compound & symmetry & measured & method & calculated energy band gap [eV] \\
\hline
CdSnSe$_2$ & P4/mmm, No. 123 & - & BEEF-vdW & 0.0 \\
monoclinic Gd$_2$O$_3$ & - & optical gap = 5.1 eV (roughly, at an unstated temperature, by electron energy-loss spectroscopy, on a thinned polycrystal) & DFT-HSE06 & 5.1 \\